With r2SCAN+D3(BJ), we obtain for monoclinic CCl₃F₃Ge (C2/m, No. 12) (in the unit cell of CCl₃F₃Si) a calculated smallest direct gap of 5.204 eV.
Calculations on Na2Ge2Se5 (P21/c) with r²SCAN yield a conduction-band effective mass of 0.36 m_e.
As measured, HgS (phase not stated) has a bulk modulus of 68.6 GPa. With rev-vdW-DF2, we obtain for wurtzite mercury(II) sulfide a bulk elastic modulus of 54 GPa.
Calculations on orthorhombic Tl₂Ni₃Se₄ (Fmmm, No. 69) with PBEsol (remark: doubtful: it relaxed to a cell whose proportions differ from the given one's by over 8%) yield a formation energy per atom of -0.29 eV/atom.
With LAK, we obtain for tetragonal Sn₅S₂SeTe₂ (I4mm, No. 107) a calculated smallest direct gap of 0.737 eV.
Calculations on HgBe7S5Se3 (P3m1) with r2SCAN+rVV10 yield a harmonic mean of the directional hole effective masses of 0.735 m_e and a median optical transition energy E_med of 7.219 eV.
Calculations on tetragonal VNi₅Cu₂ (I4/mmm, No. 139) (under biaxial strain of -1.2% in the (001) plane) with PBEsol yield a density of states within about 0.2 eV of the Fermi energy of 0.745 states/eV per atom, a strain-induced change in total energy of 2.395 meV atom⁻¹ and an average of the two in-plane principal stresses (tension taken as positive) of -2.917 GPa.
Calculations on tetragonal CaAgTe₂ (P4/mmm, No. 123) with HSE06 yield a calculated band gap Eg of 0.00 eV.
In experiments on unstrained Pd2B (Pnnm), the volume is 12.47 Å³/atom (diffraction). Calculations on orthorhombic Pd₂B (Pnnm, No. 58) (-1.6% [010] uniaxial strain) with PBEsol yield a V/N of 12.4 Å3/atom.
Calculations on WTiSi2 (Pmn21) (-3.6% biaxial strain in the (010) plane) with LDA yield a V/N of 13.6 Å3/atom.
Calculations on rhombohedral Ge₆Si₃C (R3m, No. 160) with PBEsol yield a density of states within about 0.2 eV of the Fermi energy of 0.058 states/eV per atom.
With HSE06, we obtain for tetragonal Pt₆CuSb (I4/mmm, No. 139) a calculated band gap Eg of 0.00 eV.
Calculations on trigonal SrY₂S₃ (P-3m1, No. 164) (P3m1-type order, 17% pairs of dissimilar atoms) with r2SCAN-L (remark: doubtful: it includes the strain energy of another functional's geometry) yield a relative energy vs. the P-3m1 ordering with 33% heteroatomic pairs of 7.795 meV atom⁻¹.
With rVV10, we obtain for triclinic C₄H₆N₄O₃Se₂ (P-1, No. 2) (under biaxial strain of -0.8% in the (100) plane) (remark: doubtful) a harmonic mean of the directional hole effective masses of 5.203 m_e.
Calculations on monoclinic KLi₂Ag₃O₆ (C2/m, No. 12) with PBEsol yield a formation energy per atom of -0.74 eV/atom.
With r²SCAN, we obtain for rhombohedral Ca₂AuO₂I (R-3m, No. 166) (under biaxial strain of +0.75% in the (10-10) plane) (remark: doubtful: the k-mesh, or the interpolation on it, may be too coarse) a refractive index n (λ = 193 nm) of 2.291 and an optical extinction coefficient at a wavelength of 193 nm of 1.279.
Calculations on tetragonal Ba₂OsP₂ (I4/mmm, No. 139) with r²SCAN yield a net magnetization of 0.07 μB/atom.
Calculations on monoclinic bismuth disulfide (C2/m, No. 12) with rev-vdW-DF2 yield a V/N of 23.9 Å3/atom.
With PBEsol, we obtain for monoclinic Zr₂S₃ (C2/m, No. 12) (-1.5% [100] uniaxial strain) a reflectivity at 589 nm of 30.30 %, a refractive index n (λ = 589 nm) of 1.868, an optical extinction coefficient at a wavelength of 589 nm of 1.580, a refractive index n (λ = 193 nm) of 2.244 and an optical extinction coefficient at a wavelength of 193 nm of 2.026.
Calculations on Ca2Ir2Pb (Immm) with PET-OMAD-S (machine-learned potential) yield a formation energy per atom of -0.33 eV/atom.
Calculations on rhombohedral Pd₃SeS₅ (R3, No. 146) (under biaxial strain of +1% in the (0001) plane) with rev-vdW-DF2 yield a calculated band gap Eg of 0.00 eV.
Calculations on orthorhombic Co₂Ag₃Cu₃ (Amm2, No. 38) with EAM (force field) yield a bulk elastic modulus of 126 GPa.
With PBEsol, we obtain for RbKNaP (P63mc) a bulk elastic modulus of 17 GPa.
Calculations on tetragonal Sc₅Ag₄Zn (P4/mmm, No. 123) (-4.5% [110] uniaxial strain) with r²SCAN yield a cell parameter a of 3.306 Å, a cell length c of 17.70 Å, a calculated density of 6.202 g/cm3, a mean nearest-neighbor separation of 2.878 Å, a shortest center-to-vertex distance in the Zn coordination polyhedron of 2.827 Å and a maximum distance from Zn to its first-shell neighbors of 2.916 Å.
With PBEsol+DMFT, we obtain for W2Ta3Ni (P4/mmm) a largest screened d-shell local moment in the paramagnetic phase of 0.092 Bohr magnetons, a largest instantaneous d-shell magnetic moment of 1.080 Bohr magnetons and a m*/m_band of 1.075.
With rVV10, we obtain for Cu3Au-type PtCu₃ (-3% [110] uniaxial strain) (remark: doubtful) a ⟨vF⟩ of 5.192 10⁵ m/s.
Calculations on monoclinic PtAgF₄ (C2/m, No. 12) with LDA yield a density of states within about 0.2 eV of the Fermi energy of 0.585 states/eV per atom.
With PBEsol, we obtain for orthorhombic Ni₂Pd₂Si (Cmmm, No. 65) a formation energy per atom of -0.30 eV/atom.
With PBEsol, we obtain for La2WO6 (C2/m) a calculated density of 7.215 g/cm3, a mean nearest-neighbor separation of 2.075 Å, a cell parameter a of 16.27 Å, a lattice constant b of 3.863 Å, a cell length c of 8.318 Å and a lattice parameter β (conventional cell) of 100.9 deg.
With r2SCAN+D3(BJ), we obtain for monoclinic Bi₆S₂Te₇ (C2/m, No. 12) (under biaxial strain of -3% in the (100) plane) a strain-induced change in total energy of 10.88 meV atom⁻¹ and an average of the two in-plane principal stresses (tension taken as positive) of -0.919 GPa.
Calculations on trigonal Pb₂MnZnO₂SeS (P3m1, No. 156) with HSE06 yield a formation energy per atom of -1.03 eV/atom.
With HSE06, we obtain for Mg4SiGeO8 (F-43m) (-1.5% biaxial strain in the (001) plane) a calculated band gap Eg of 6.14 eV.